8H-ZnS (P6₃mc), 12 GPa / PBEsol / lowest optical phonon frequency at Γ (imaginary shown as negative): 29.54 cm⁻¹ / direction-averaged lattice contribution to the thermal conductivity at 300 K: 19.98 W/mK / lattice thermal conductivity κL along c at 300 K: 17.32 W/mK / lattice thermal conductivity (κxx + κyy + κzz)/3 at 300 K with one isotope per element: 22.62 W/mK [observed: ZnS (F-43m) at ambient pressure: thermal conductivity 27.2 W/(m K) (298 K, multispectral-grade CVD); ZnS (phase not stated) at ambient pressure: thermal conductivity 0.27 W/(cm K) (300 K, pulse method)]
La4AsTe3 (Cmmm) / vdW-DF-C09 / theoretical electronic band gap: 0.0 eV
triclinic NaGaGeSeS₃ (P1) / PBEsol / lowest optical phonon frequency at Γ (imaginary shown as negative): 62.66 cm⁻¹ / average high-frequency dielectric constant: 5.283 / n∞ (orientational average): 2.298
monoclinic Au₂SnCuIn₂ (C2) / PBEsol (remark: without LO-TO splitting) / highest Γ-point phonon frequency: 200 cm⁻¹
monoclinic Sc₄Se₃STe₂ (C2), biaxially strained by -1% in the (010) plane / PET-MAD-S 1.6+D3(BJ) (machine-learned potential) / mean atomic volume: 26 Å^3/atom
Ca2Ta2O7 (P-1) / r2SCAN (remark: without LO-TO splitting) / highest Γ-point phonon frequency: 884 cm⁻¹
tetragonal TiAu₂ (I4/mmm) / r2SCAN+rVV10 / mean atomic volume: 17 Å^3/atom [observed: volume 16.74 Å³/atom (diffraction)]
TaVAl (Imma) / r2SCAN / mean atomic volume: 15 Å^3/atom
Ca2AuB (R3m) / SevenNet-l3i5 (machine-learned potential) (remark: without LO-TO splitting) / highest Γ-point phonon frequency: 332 cm⁻¹
V4GaSnC2 (P-6m2) / HSE12 / lowest optical phonon frequency at Γ (imaginary shown as negative): 92.34 cm⁻¹
KSnSe2S (P-1) / PBEsol / E_form: -0.6 eV atom⁻¹
Ta2Se (P4/nmm), -0.8% uniaxial strain along [110] / LDA / theoretical electronic band gap: 0.0 eV [observed: unstrained Ta2Se (P4/nmm): band gap 0 eV (a metal, no gap)]